Calculations on CoCu2 [I4/mmm] with PBE yield a magnetic moment per atom of 0.5 Bohr magnetons per atom.
Calculations on CoGeW [P-62m] with PBE yield a magnetic moment per atom of 0.3 Bohr magnetons per atom.
With PBE+D3(BJ), we obtain for Nb3Se4Te4V [P3m1] (+3% biaxial strain in the (10-10) plane) a magnetic moment per atom of 0.1 Bohr magnetons per atom.
Calculations on Cr2HfZrN4 [Cmmm] (-4.5% biaxial strain in the (001) plane) with LDA yield a magnetic moment per atom of 0.7 Bohr magnetons per atom.
Calculations on CoMnSe [F-43m] (on the lattice of MnCoTe) with PBEsol yield a magnetic moment per atom of 1.3 Bohr magnetons per atom.
With optB88-vdW, we obtain for Ge2SbTe5V [P3m1] a magnetic moment per atom of 0.2 Bohr magnetons per atom.
In the lab, Ni0.5Pt0.5 (alloy, Fm-3m) shows a saturation moment per atom of 0.22 μB (average moment per atom). Calculations on NiPt [R-3m] with PBE yield a magnetic moment per atom of 0.5 Bohr magnetons per atom.
Calculations on CrCuN2Rb [P-4m2] with r²SCAN yield a magnetic moment per atom of 0.4 Bohr magnetons per atom.
Calculations on HfLa2MnO6 [P4/mmm] (at 1.5 GPa) with PBE+U yield a magnetic moment per atom of 0.5 Bohr magnetons per atom.
With PBEsol, we obtain for SrY2CoO5 [Immm] (-2.4% biaxial strain in the (001) plane) (remark: doubtful: the k-mesh, or the interpolation on it, may be too coarse) a magnetic moment per atom of 0.2 Bohr magnetons per atom.
In the lab, Co (P63/mmc) shows a saturation moment per atom of 1.72 μB (from saturation magnetisation). With LDA, we obtain for hcp Co [P63/mmc] a magnetic moment per atom of 1.6 Bohr magnetons per atom.
Calculations on Se4VW [P-6m2] with PBEsol yield a magnetic moment per atom of 0.1 Bohr magnetons per atom.
Calculations on La2NiO6Ti [Fm-3m] with PBEsol yield a magnetic moment per atom of 0.2 Bohr magnetons per atom.
Calculations on Br2Co [P-3m1] (spins alternating (10-10) planes) with rev-vdW-DF2 yield a magnetic moment per atom of 0.0 Bohr magnetons per atom.
Calculations on ordered MnS0.5Se0.5 [C2/m] with WC+SOC yield a magnetic moment per atom of 0.0 Bohr magnetons per atom.
Calculations on SbSe4V [P-6m2] (+1% biaxial strain in the (0001) plane) with PBE+D3(BJ) yield a magnetic moment per atom of 0.2 Bohr magnetons per atom.
With PBEsol, we obtain for CoGdNi4 [Cmmm] (+1% uniaxial strain along [100]) a magnetic moment per atom of 1.6 Bohr magnetons per atom.
Calculations on NiSiV [F-43m] with PBE+SOC yield a magnetic moment per atom of 0.3 Bohr magnetons per atom.
With PBE, we obtain for Co6MoTa [P4/mmm] (remark: doubtful) a magnetic moment per atom of 0.1 Bohr magnetons per atom.
With PBEsol, we obtain for O4TaV [P21/c] (on the lattice of TaNbO4) a magnetic moment per atom of 0.3 Bohr magnetons per atom.
With PBE+rVV10L, we obtain for CCrMoN [P3m1] (+2% biaxial strain in the (0001) plane) a magnetic moment per atom of 0.2 Bohr magnetons per atom.
Calculations on Fe2Mn [Fmmm] (+3% shear strain between [001] and [100]) with PBEsol yield a magnetic moment per atom of 1.7 Bohr magnetons per atom.
Calculations on FeMnNb2 [P4/mmm] with LDA yield a magnetic moment per atom of 0.2 Bohr magnetons per atom.
With r²SCAN, we obtain for F9FeMg2Rb3 [P63/mmc] a magnetic moment per atom of 0.3 Bohr magnetons per atom.